Calculated properties

Ti5AlSiC3 [R3m] was studied in r2SCAN meta-GGA, where its volume equals 13 Å³/atom.

Within r2SCAN meta-GGA, GaIn6P7 [R3m] is found to have a volume of 25 Å³/atom.

Within DFT-LDA, CdHgSeTe [R3m] (-1% uniaxial deformation along [0001]) is found to have a volume of 31 Å³/atom.

Within DFT (PBE), DyNd4Ni6Pb11 [Cmmm] is found to have a volume of 24 Å³/atom.

Within DFT (PBE), InBiO2 [P63/mmc] is found to have a volume of 20 Å³/atom.

BaSrHf2O6 [P4/mmm] was studied in r2SCAN meta-GGA, where its volume equals 14 Å³/atom.

IrCo4Al7 [Pmmm] (ε_biax = -1% in the (001) plane) was studied in DFT (PBE), where its volume equals 15 Å³/atom.

Within PET-MAD-S 1.6+D3(BJ) (machine-learned potential), cubic perovskite CsCaCl3 (ε_biax = +3% in the (110) plane) is found to have a volume of 32 Å³/atom.

Within MACE-MPA-0 (machine-learned potential), Cu2AgSn [Fm-3m] is found to have a volume of 16 Å³/atom.

Within PET-MAD-S 1.6 (machine-learned potential), MgCdSeTe [P3m1] is found to have a volume of 31 Å³/atom.

In experiments on NbC (Fm-3m), the volume is 11.16 Å³/atom (diffraction). rock-salt NbC was studied in WC, where its volume equals 11 Å³/atom.

In experiments on CuSe (P63/mmc), the volume is 19.31 Å³/atom (diffraction). CuSe [F-43m] was studied in PBE+D4, where its volume equals 20 Å³/atom.